Q: What does GGA-PBE give for W2Se3Te (P3m1)?
A: The theoretical lowest direct band-gap energy E_dir is 1.203 eV.

Q: What does HSE give for CaCo2O4 (Pnma) (+1% uniaxial strain along [100], other dimensions held)?
A: The theoretical lowest direct band-gap energy E_dir is 3.479 eV.

Task: estimate the HSE06@PBE result for Ge3 O8 Si1 (P2/m).
Answer: theoretical lowest direct band-gap energy E_dir 4.118 eV

Q: What does GW (G0W0@PBE) give for the calcium magnesium fluoride CaMgF4 (Cmmm) (+1.2% uniaxial strain along [100])?
A: The theoretical lowest direct band-gap energy E_dir is 10.51 eV.

Task: estimate the HSE06@PBE result for Ge4 S1 Se3 (Pm).
Answer: theoretical lowest direct band-gap energy E_dir 1.657 eV

Task: estimate the HSE06@PBE result for As3 Cs1 Hg1 O6 (R3) (+1% biaxial strain in the (0001) plane).
Answer: theoretical lowest direct band-gap energy E_dir 2.975 eV

Q: What does rev-vdW-DF2 give for ZnGeO2 (P4/nmm)?
A: The theoretical lowest direct band-gap energy E_dir is 2.093 eV.

Q: What does GGA-PBE give for rutile germanium dioxide (-2% biaxial strain in the (001) plane)?
A: The theoretical lowest direct band-gap energy E_dir is 1.603 eV.
As measured, unstrained GeO2 (rutile, P42/mnm) has a band gap of 4.68 eV.

Q: What does GW (G0W0@PBE) give for B1 In1 N2 (P3m1) (on the lattice of GaBN2)?
A: The theoretical lowest direct band-gap energy E_dir is 2.660 eV.

Task: estimate the PBEsol0 result for the tin silicide SnSi7 (Amm2) (+2% biaxial strain in the (001) plane).
Answer: theoretical lowest direct band-gap energy E_dir 1.528 eV

Q: What does HSE06@PBE give for the zinc indium gallium telluride ZnInGaTe4 (C2) (-1.5% biaxial strain in the (001) plane)?
A: The theoretical lowest direct band-gap energy E_dir is 1.591 eV.

Q: What does r2SCAN+rVV10 give for 19H-silicon carbide (P3m1)?
A: The theoretical lowest direct band-gap energy E_dir is 3.506 eV.
Measurements on SiC (cubic, F-43m) find a smallest direct gap of 6.0 eV (300 K).

Task: estimate the optB88-vdW result for Bi1 Sb1 Se1 Te2 (Cm) (-2% biaxial strain in the (001) plane) (remark: doubtful: the gap is so narrow that the bands may be crossed or inverted).
Answer: theoretical lowest direct band-gap energy E_dir 0.114 eV

Task: estimate the PBE0@PBE result for the gallium aluminum oxide GaAlO3 (Cm) (at 5 GPa).
Answer: theoretical lowest direct band-gap energy E_dir 5.802 eV
Experimentally, GaAlO3 (alloy, R-3c) has a band gap of 6.45 eV (film, XPS energy-loss onset).

Task: estimate the HSE result for the lead bismuth tantalum oxide Pb2BiTaO6 (Amm2) (+2.25% shear strain between [001] and [100]).
Answer: theoretical lowest direct band-gap energy E_dir 2.842 eV

Task: estimate the GGA-PBE result for cubic SrTiO3 (Pm-3m).
Answer: theoretical lowest direct band-gap energy E_dir 2.232 eV
In experiments on SrTiO3 (Pm-3m), the smallest direct gap is 3.75 eV (cubic perovskite).

Q: What does GLLB-SC give for zinc blende aluminum nitride (+0.75% biaxial strain in the (111) plane)?
A: The theoretical lowest direct band-gap energy E_dir is 6.173 eV.
In the lab, AlN (F-43m) shows a smallest direct gap of 5.93 eV (film, spectroscopic ellipsometry).

Q: What does HSE give for Ge3 Hf1 O9 Sn2 (P4mm)?
A: The theoretical lowest direct band-gap energy E_dir is 3.545 eV.

Q: What does GGA-PBEsol give for the sodium magnesium lanthanum phosphide NaMg4LaP4 (P2/m)?
A: The theoretical lowest direct band-gap energy E_dir is 0.919 eV.

Task: estimate the DFT-LDA result for rutile titanium dioxide (-1% biaxial strain in the (001) plane).
Answer: theoretical lowest direct band-gap energy E_dir 1.794 eV
Measurements on unstrained TiO2 (rutile, P42/mnm) find a smallest direct gap of 3.2 eV.

Q: What does rSCAN give for SnSi3Ge4 (Amm2)?
A: The theoretical lowest direct band-gap energy E_dir is 0.162 eV.

Q: What does GGA-PBE give for the zirconium titanium oxide ZrTi3O8 (C2/m) (+1% biaxial strain in the (001) plane)?
A: The theoretical lowest direct band-gap energy E_dir is 1.919 eV.

Q: What does GGA-PBE give for orthorhombic lanthanum tantalate?
A: The theoretical lowest direct band-gap energy E_dir is 3.583 eV.

Q: What does RPBE give for the tungsten molybdenum oxide WMoO6 (Amm2)?
A: The theoretical lowest direct band-gap energy E_dir is 1.425 eV.